Calculated properties

1. Y2AsP in P4/mmm: SCAN mixing energy relative to YAs and YP in the Fm-3m structure 9.026 meV per atom
2. Na3LiI4 in Pm-3m: PBEsol (remark: doubtful: the cell and its end members may not have kept one structure) mixing energy relative to NaI and LiI in the Fm-3m structure 17.77 meV per atom
3. Ta2CuAl5 in P4/mmm: r2SCAN+D3(BJ) formation energy per atom -0.2 eV atom⁻¹
4. hcp Y in P63/mmc, +1.5% biaxial strain in the (11-20) plane, other dimensions held: PBEsol electron-phonon coupling constant λ 0.641, mean free path of electrons at 300 K 2.150 nm; vs measured: unstrained Y (α, P63/mmc): electron–phonon coupling constant = 0.3
5. Mo, at 2.5 GPa: r2SCAN electron-phonon coupling constant λ 0.417, mean free path of electrons at 300 K 13.51 nm; vs measured: Mo (bcc, Im-3m) at ambient pressure: electron–phonon coupling constant = 0.41 (by McMillan's formula, from McMillan equation with mu* = 0.13)
6. TiMo3 in P2/m: EAM (force field) arithmetic mean of the Voigt and Reuss shear moduli 97.86 GPa, Hill-averaged Young's modulus 253.3 GPa, Poisson's ratio (Voigt–Reuss–Hill average) 0.294, longitudinal sound velocity vl (polycrystalline) 6.222 km/s, polycrystalline shear wave velocity 3.360 km/s, θD from elastic constants 442.4 K
7. AlB3N4 in P-4m2, -0.75% biaxial strain in the (100) plane: PBE0@PBE calculated Eg 5.2 eV
8. BAlN2 in P3m1: PBE me* 0.50 m₀
9. ReSi in P213: LDA atomic volume 13 Å³/atom; vs measured: volume = 13.61 Å³/atom (diffraction)
10. half-Heusler TiNiSn: LDA formation energy per atom -0.6 eV atom⁻¹
11. rock salt PbTe: PET-OMAD-S (machine-learned potential) atomic volume 33 Å³/atom; vs measured: volume = 33.90 Å³/atom (diffraction)
12. rock salt ZnO: LDA atomic volume 9 Å³/atom; vs measured: ZnO (P63mc): volume = 11.80 Å³/atom (diffraction)